Computed values

With DFT (LDA), we obtain for MgZnO₂ (space group No. 26) a shear modulus (VRH average) of 40.35 GPa and a polycrystalline Young's modulus (Hill) of 110.5 GPa. Calculations on CsCl-type LiPb with DFT (r2SCAN) (remark: without LO-TO splitting) yield a highest phonon wavenumber at q = 0 (without LO–TO splitting) of 250 cm-1. Calculations on Ga₄Se₃S (space group No. 156) with MACE-MPA-0+D3(BJ) (machine-learned potential) (remark: without LO-TO splitting) yield a highest phonon wavenumber at q = 0 (without LO–TO splitting) of 314 cm-1. In experiments on Ga4Se3S (alloy, P-6m2), the highest zone-centre phonon is 324.9 cm⁻¹ (300 K, Raman scattering). Calculations on TaNbO5 (space group Pmc21) (-2.25% biaxial strain in the (001) plane) with DFT (r2SCAN) (remark: doubtful) yield a m_h* (harmonic average over directions) of 4.287 mₑ. With DFT (PBEsol), we obtain for TiNbO4 (space group Cmmm) a density of states within about 0.2 eV of the Fermi energy of 0.564 states/eV per atom. Calculations on GeHf₂O₆ (space group No. 21) with vdW-DF-C09 yield a heat of formation of -2.8 eV/atom. Calculations on Pt2Ga3Sn (space group R3m) with DFT (PBE) yield a ρ of 10.15 g/cc, an average nearest-neighbor distance of 2.613 Å, an a-axis lattice constant of 4.339 Å, a unit-cell parameter c of 21.61 Å and a mean bond length between the Ga site and its 4 nearest neighbours of 2.661 Å. With DFT (PBEsol), we obtain for cubic cesium cadmium chloride a volume of 28 Å^3/atom. In experiments on it, the volume is 28.12 Å³/atom (diffraction).